Computed values

anatase-type SnO₂ (I4₁/amd), -3% axial strain in the [110] direction
functional: PET-OMat-S (machine-learned potential)
mean atomic volume: 14 Å³ per atom
experiment: unstrained SnO2 (P42/mnm): volume = 11.92 Å³/atom (diffraction)